Simulation summary

GGA-PBEsol predicts that the (110) surface of diamond-cubic Ge [Fd-3m] (10.1 Å film, hydrogen-capped) has an ionisation energy of 4.34 eV.

r²SCAN predicts that a neutral sulfur vacancy defect in a sheet of Ge$_2$SSe (32-atom cell) has an ionisation energy of 4.55 eV.

r²SCAN gives a free-standing 2D crystal of TiSSe [No. 160] (1 layer) an ionisation energy of 6.49 eV.

GGA-PBEsol predicts that the (11-20) surface of GaInPSb [R3m] (4.2 Å film) has an ionisation energy of 5.11 eV.

DFT-LDA predicts that the (11$\bar{2}$0) surface of ScAlO$_3$ (scandium orthoaluminate) [No. 148] (7.5 Å film) has an ionisation energy of 6.61 eV.

r²SCAN predicts that the (110) surface of R-diniobium pentoxide (7.3 Å film) has an ionisation energy of 7.08 eV. When Nb2O5 (phase not stated) is measured, the ionisation energy is 7.79 eV.

HSE predicts that the (001) surface of rock-salt SnTe [Fm-3m] (15.7 Å film) has an ionisation energy of 4.23 eV.

PBE0@PBE gives a free-standing 2D crystal of Sb$_2$S$_3$ (diantimony trisulfide) [No. 62] (2 layers) an ionisation energy of 6.05 eV.

vdW-DF2 gives a sheet of Ga2TeSe [R3m] (4 layers) (remark: doubtful) an ionisation energy of 4.12 eV.

DFT-LDA predicts that a neutral tellurium vacancy defect in a sheet of MoTe$_2$ (molybdenum(IV) telluride) (36-atom cell) (remark: doubtful) has an ionisation energy of 5.10 eV.

DFT-LDA gives the (010) surface of ZrHf3O8 [Cmmm] (6.9 Å film) an ionisation energy of 7.70 eV.

DFT-LDA predicts that the (110) surface of cubic cadmium(II) telluride (9.4 Å film) has an ionisation energy of 5.53 eV. When it is measured, the ionisation energy is 5.78 eV ((110) face).

r2SCAN+D3(BJ) predicts that a free-standing 2D crystal of 2H-stannic sulfide (2 layers) has an ionisation energy of 7.04 eV. In the lab, SnS2 (P-3m1) shows an ionisation energy of 6.54 eV.

HSE predicts that a free-standing 2D crystal of TiZrHf$_2$S$_8$ [No. 10] (2 layers) has an ionisation energy of 6.78 eV.

GGA-PBE gives the (10$\bar{1}$0) surface of Sn$_2$PbSSe$_2$ [No. 164] (7.3 Å film) an ionisation energy of 4.87 eV.

DFT-LDA gives the (11$\bar{2}$0) surface of wurtzite aluminum monophosphide (9.6 Å film) an ionisation energy of 5.95 eV.

GGA-PBE gives the (100) surface of monoclinic gallium sesquioxide (17.9 Å film) an ionisation energy of 7.02 eV.

GGA-PBEsol gives the (0001) surface of α-quartz silicon(IV) oxide (9.1 Å film) an ionisation energy of 8.38 eV. In experiments on SiO2 (amorphous), the ionisation energy is 9.4 eV.

LAK gives the (11-20) surface of Mg4CdSe5 [R3m] (4.3 Å film) an ionisation energy of 6.59 eV.

GGA-PBE gives a sheet of SnGeSe2 [Pmc21] (2 layers) (remark: doubtful) an ionisation energy of 4.05 eV.

r²SCAN predicts that the (010) surface of Ge$_2$Sb$_2$Se$_5$ [No. 8] (11.2 Å film) has an ionisation energy of 4.53 eV.

PBE+D3(BJ) gives a free-standing 2D crystal of CdGeI$_4$ [No. 6] (2 layers) an ionisation energy of 5.85 eV.

r2SCAN+rVV10 predicts that a free-standing 2D crystal of WSSe [No. 8] (1 layer) (remark: doubtful) has an ionisation energy of 5.69 eV.

r2SCAN+D3(BJ) predicts that a (010) film of Si2N2O (about 8 Å thick, with P for the outermost N) has an ionisation energy of 5.69 eV.

revPBE+D3(BJ) predicts that the (110) surface of NaCl-type barium monotelluride (12.5 Å film) has an ionisation energy of 3.76 eV. When BaTe (cubic, Fm-3m) is measured, the ionisation energy is 4.8 eV (298 K, photoelectric threshold).

DFT-LDA gives the (110) surface of zinc-blende SiGe (21.8 Å film, hydrogen-capped) an ionisation energy of 4.25 eV.

GGA-PBE predicts that the (11$\bar{2}$0) surface of 2H-zinc monoselenide (6.0 Å film) has an ionisation energy of 5.90 eV. When ZnSe (F-43m) is measured, the ionisation energy is 6.76 eV.

GGA-PBE predicts that the (100) surface of Al$_4$GaAs$_5$ [No. 82] (13.5 Å film) has an ionisation energy of 4.93 eV.

rSCAN gives the (001) surface of rock-salt MgSe [Fm-3m] (10.9 Å film) an ionisation energy of 5.68 eV.

PBE+D3(BJ) predicts that a free-standing 2D crystal of SnSSe [No. 8] (2 layers) (remark: doubtful) has an ionisation energy of 6.11 eV.

GGA-PBEsol gives the (11$\bar{2}$0) surface of Ga$_2$AsSb [No. 160] (6.3 Å film) an ionisation energy of 4.81 eV.

GGA-PBE gives the (11$\bar{2}$0) surface of PbSiC$_2$ [No. 186] (3.4 Å film) an ionisation energy of 4.74 eV.